compound; space group; functional; result; observed
Sr2BiGaS5; Cmc2_1; r2SCAN; "refractive index n_a (E ∥ a) 2.620; refractive index n_b (E ∥ b) 2.473; refractive index for light polarized along the c axis 2.404"; -
BaP; P-62m; r2SCAN; "n_o 2.540; refractive index for light polarized along the c axis 2.919"; -
BaTeF6; Fdd2; r2SCAN; "refractive index n_a (E ∥ a) 1.568; refractive index n_b (E ∥ b) 1.572; refractive index for light polarized along the c axis 1.548"; -
SnO; Pmn21; r2SCAN; "refractive index n_a (E ∥ a) 2.728; refractive index n_b (E ∥ b) 2.434; refractive index for light polarized along the c axis 2.371"; SnO (P4/nmm): refractive index = 2.78 (at 589 nm)
Bi3SbS6; Cmc21; r²SCAN and r²SCAN+rVV10; "refractive index n_a (E ∥ a) 3.276; refractive index n_b (E ∥ b) 3.420; refractive index for light polarized along the c axis 3.620"; -
MgTiSiO5; Cc; r2SCAN; "refractive index n_b (E ∥ b) 1.901; refractive index n for polarisation along θ = 71° from z, φ = 0° from x 1.933; refractive index n for polarisation along θ = 19° from z, φ = 180° from x 2.083"; -
pyrargyrite (silver thioantimonite); -; r2SCAN; "n_o 2.873; refractive index for light polarized along the c axis 2.684"; refractive index = 3.084 (at 671 nm, in the basal plane, lithium light), refractive index = 2.88 (pyrargyrite, at 589 nm, along c)
SrWO4 (strontium tungstate); Cmc2_1; r2SCAN; "refractive index n_a (E ∥ a) 2.238; refractive index n_b (E ∥ b) 2.056; refractive index for light polarized along the c axis 2.111"; SrWO4 (I41/a): refractive index = 1.8618 (at 589 nm, in the basal plane), refractive index = 1.8719 (at 589 nm, along c)